Computed values

Experiment gives SiZr3 (Ti3P type, P42/n) a band gap of 0 eV (a metal, no gap). When SiZr3 (I4/mmm) is calculated with HSE06, the computed band gap is 0.00 eV.
When Cu3PtTa2 (R-3m) is calculated with WC, the density of states within about 0.2 eV of the Fermi level is 1.110 states/eV per atom.
As measured, Na0.5K0.5NbO3 (alloy, Amm2) has a refractive index of 2.247 (film, at 670 nm, in the basal plane, 298 K, waveguide refractometry). As measured, unstrained KNaNb2O6 (alloy, Amm2) has an electronic permittivity of 4.8 (99% dense, 295 K, oscillator fit to infrared reflectivity and THz spectra). We ran r²SCAN on KNaNb2O6 (Pm) (-0.75% biaxial strain in the (001) plane) and found that its lowest optical phonon at the zone centre (negative if imaginary) is 88.97 cm⁻¹, its mean electronic relative permittivity is 4.782 and its long-wavelength refractive index (mean over directions) is 2.187.
We ran GGA-PBEsol on K2NaTlI4 (P2/m) and found that its transverse speed of sound in a polycrystal is 1.264 km/s and its elastic Debye temperature is 122.8 K.